triclinic C16H22Br6F2N2Sn (No. 2) by optB88-vdW (remark: doubtful: the cell isn't fully relaxed) → volume 12.3 Å3/atom [experimental value: volume = 12.91 Å³/atom (296 K, diffraction)]
tetragonal Pu2SOF2 (No. 115), P-4m2 ordered phase, 67% dissimilar pairs by HSE → highest spin magnetic moment among all atomic sites 4.522 Bohr magnetons
tetragonal Cu5Al4 (No. 139), uniaxial [100] strain of -1% by r²SCAN → density of states within about 0.2 eV of the Fermi energy 0.295 states/eV per atom, E_strained − E_unstrained 0.391 meV/atom, uniaxial tensile stress (negative in compression) -1.132 GPa
2H-TaS2 (P63/mmc), -0.5% biaxial strain in the (0001) plane by r²SCAN+D3(BJ)-ATM → density of states within about 0.2 eV of the Fermi energy 0.750 states/eV per atom, E_strained − E_unstrained 0.772 meV/atom, average in-plane stress (tensile positive) -1.431 GPa
Ga2Al2NP3 (P3m1) by GFN1-xTB (tight binding) (remark: without LO-TO splitting) → highest Γ-point phonon frequency 456 cm^-1
cubic Sr2UCdO6 (No. 225) by GGA-PBEsol → enthalpy of formation -2.63 eV/atom
hexagonal CuH (No. 186), ε_biax = -2.4% in the (0001) plane by DFT-LDA → calculated smallest direct gap 1.497 eV
trigonal PbCd2SeTe2 (No. 156), under 0.5 GPa pressure by HSE (remark: doubtful) → m_e* 0.70 m0
tetragonal V6Ga2C (No. 139), ε_biax = -1.5% in the (100) plane by GGA-PBEsol (remark: doubtful: the cells may differ in a second way, such as a distortion that only some of them made, so their differences needn't come from the stated change) → density of states within about 0.2 eV of the Fermi energy 0.722 states/eV per atom, E_strained − E_unstrained 0.734 meV/atom, average in-plane stress (tensile positive) -1.824 GPa
Fe5Co3NiPd (Cm) by r²SCAN → density of states within about 0.2 eV of the Fermi energy 0.594 states/eV per atom, spin polarisation near the Fermi level -58.35 %, highest spin magnetic moment among all atomic sites 3.050 Bohr magnetons
orthorhombic Cr5Co (No. 65) by PET-OMat-S (machine-learned potential) → volume 11.5 Å3/atom
monoclinic SnPtSe4 (No. 12) by HSE → calculated energy gap 1.05 eV
α-GeSe (Pnma), +0.75% uniaxial strain along [010] by GW (G₀W₀@r²SCAN) → calculated smallest direct gap 1.393 eV [experimental value: unstrained GeSe (Pnma): smallest direct gap = 1.15 eV (single crystal, room-temperature absorption)]
tetragonal Hf8Ru3Zn (No. 123) by MACE-MPA-0 (machine-learned potential) → bulk modulus 150 GPa
Ir3SiO8 (Immm), on the lattice of Ir3RuO8 by r²SCAN+rVV10 → density of states within about 0.4 eV of the Fermi energy 0.419 states/eV per atom
cubic CdO (No. 225) by r²SCAN+D4 (remark: doubtful: the gap is so narrow that the bands may be crossed or inverted) → calculated smallest direct gap 1.329 eV [experimental value: smallest direct gap = 2.28 eV (100 K, thermoreflectance)]
orthorhombic NbPdSi (No. 62), uniaxially strained by +2% along [100], zero transverse strain by HISS → density of states within about 0.4 eV of the Fermi energy 0.392 states/eV per atom, E_strained − E_unstrained 5.668 meV/atom, uniaxial tensile stress (negative in compression) 5.957 GPa
CsCl-type ScP by RPA@r²SCAN → enthalpy of formation -1.00 eV/atom [experimental value: ScP (Fm-3m): formation enthalpy = -343 kJ/mol (298 K, Knudsen effusion at 1767-2209 K)]
La2Cu3Sn6 (I4mm) by r²SCAN → unit cell dimension a 4.506 Å, length of lattice vector c 26.00 Å, crystallographic density D_x 7.429 g/cm^3, average nearest-neighbor distance ⟨d_NN⟩ 2.778 Å
tetragonal Gd2CoAl4Sn2 (No. 139) by MACE-MPA-0 (machine-learned potential) (remark: without LO-TO splitting) → highest Γ-point phonon frequency 378 cm^-1
triclinic Rb2BaZn2S4 (No. 1) by r²SCAN (remark: doubtful) → directional harmonic mean hole mass ⟨1/m_h*⟩⁻¹ 0.913 m0
tetragonal CO2 (No. 136), initialized in the P41212 phase by HSE06+D3 → crystallographic density D_x 1.607 g/cm^3, average nearest-neighbor distance ⟨d_NN⟩ 1.162 Å, unit cell dimension a 4.345 Å, length of lattice vector c 4.818 Å, shortest interatomic distance involving C 1.162 Å [experimental value: CO2 (cubic, Pa-3): density = 1.56 g/cm³ (194 K)]
rhombohedral HfV2C2 (No. 166), uniaxial [11-20] strain of +3% by r²SCAN → volume 11.8 Å3/atom
HgVC4N4S4 (I-4) by GGA-PBEsol → highest spin magnetic moment among all atomic sites 0.862 Bohr magnetons
tetragonal La4GeTeSe2 (No. 139) by SevenNet-0 (machine-learned potential) (remark: without LO-TO splitting) → highest Γ-point phonon frequency 185 cm^-1
orthorhombic Cu2HgGeS4 (No. 31), under 12 GPa pressure by WC → calculated smallest direct gap 0.476 eV [experimental value: Cu2HgGeS4 (high-temperature orthorhombic, Pmn21) at ambient pressure: band gap = 1.6 eV]
triclinic NaZnCdInS4 (No. 1), P1 ordered phase, 80% dissimilar pairs by HSE → enthalpy of formation -0.84 eV/atom
tetragonal Ga4NPAs2 (No. 115) by BEEF-vdW → bulk modulus 75 GPa
trigonal CaSn2Te3 (No. 164) by HSE → enthalpy of formation -0.76 eV/atom
TiGeO4 (I-4) by r²SCAN → strong-absorption onset (α = 10 μm⁻¹) 4.999 eV, reflectivity at 589 nm 6.683 %, n(589 nm) 1.697, optical extinction coefficient at a wavelength of 589 nm 0.000, n(193 nm) 2.181, optical extinction coefficient at a wavelength of 193 nm 0.745
Al2PAs (R3m), -2.4% biaxial strain in the (10-10) plane by DSH → calculated energy gap 1.96 eV
calcite-type FeBO3 (R-3c) by DFT-LDA → calculated smallest direct gap 0.774 eV